Calculated properties

| Formula | Symmetry | System | Functional | Remark | Result | experiment |
|---|---|---|---|---|---|---|
| CaSr2S3 | P-3m1 | - | MACE-MPA-0 (machine-learned potential) | - | formation energy -2.15 eV/atom | - |
| ordered Rb3Au2Br0.5Cl0.5 | I4/mmm | - | hybrid DFT (HSE06) | - | elastic Debye temperature 118.3 K | - |
| HgSn2ZnSe4 | C2/m | - | DFT (LDA) | - | formation energy -0.31 eV/atom | - |
| In2Co | I4/mcm | - | hybrid DFT (HSE06) | doubtful | calculated band gap 0.00 eV | - |
| anti-ThCr2Si2-type BiGd2O2 | - | - | BEEF-vdW | - | density of states within about 0.2 eV of the Fermi level 0.160 states/eV per atom; spin polarisation near the Fermi level -17.70 %; largest spin moment on one atom 6.742 μB | - |
| InLuSi2O7 | C2 | - | DFT-PBEsol | - | longitudinal speed of sound in a polycrystal 6.510 km/s; transverse speed of sound in a polycrystal 3.346 km/s; elastic Debye temperature 483.2 K | - |
| Sc2Sn2S5 | P-3m1 | - | DFT (LDA) | - | lowest optical phonon at the zone centre (negative if imaginary) 48.50 cm⁻¹ | - |
| CuAgRuTa | Pmmm | - | HISS | - | calculated band gap 0.00 eV | - |
| LaSeF | P4/nmm | on the lattice of YSeF | RS-DDH | - | calculated smallest direct gap 1.486 eV | unstrained LaSeF (P4/nmm): band gap 2.3 eV (powder, diffuse reflectance) |
| ordered Ga0.5Al0.5As0.75Sb0.25 | C2 | -3% biaxial (001) strain at constant perpendicular cell length | DFT-PBEsol | - | energy relative to the unstrained cell 22.60 meV/atom; mean in-plane stress, positive in tension -5.312 GPa | - |
| C4O6 | P21/c | 8 GPa | r2SCAN+D3(BJ) | - | volume 8.8 Å³/atom | - |
| Zn2RbBO3Cl2 | R32 | - | r2SCAN+D4 | without LO-TO splitting | highest zone-center phonon 1267 cm-1 | - |